Simulation summary

Crystal  Space group  System  Method  Computed direct gap Eg,dir [eV]  lab value
C16H10HgN4O2  P-1  -  r2SCAN+D3(BJ)  2.086  -
Kr  Im-3m, #229  pressure: 2 GPa  HSE06+D3  8.834  Kr (Fm-3m) at ambient pressure: band gap 11.6 eV (exciton series limit in absorption and reflection)
RaSr4O5  C2/m  -  HSE06  4.361  -
S  C2/m, #12  pressure: 2 GPa  HSE06+D3(BJ)  1.560  -